Calculated properties

1. β-MgPd3: DFT (PBEsol) compression modulus 152 GPa
2. ZrCO4 (I41/amd): DFT (PBEsol) compression modulus 218 GPa
3. L21 ScPd2Ga: PET-OMAD-S (machine-learned potential) compression modulus 134 GPa
4. ZnGeN2 (R-3m): DFT (PBE) compression modulus 183 GPa
5. Ta4AsP3 (C2): DFT (PBEsol) compression modulus 213 GPa
6. YCu (Pm-3m): DFT (PBEsol) compression modulus 77 GPa; vs measured: bulk modulus 70.1 GPa (single crystal, from measured single-crystal elastic constants)
7. ScRh3B (Pm-3m): DFT (PBEsol) compression modulus 219 GPa
8. VNbC (P3m1), on the lattice of TaNbC: DFT (PBEsol) compression modulus 124 GPa